Simulation summary

rigid-ion Morse (force field) predicts that wurtzite MgO [P63mc] (+2.4% uniaxial strain along [0001]) has an atomic volume of 12.1 Å³/atom. When unstrained MgO (Fm-3m) is measured, the volume is 9.35 Å³/atom (300 K, diffraction).
PET-OMAD-S (machine-learned potential) predicts that rock-salt ScS [Fm-3m] has an atomic volume of 17.0 Å³/atom. Experiment gives it a volume of 17.23 Å³/atom (diffraction).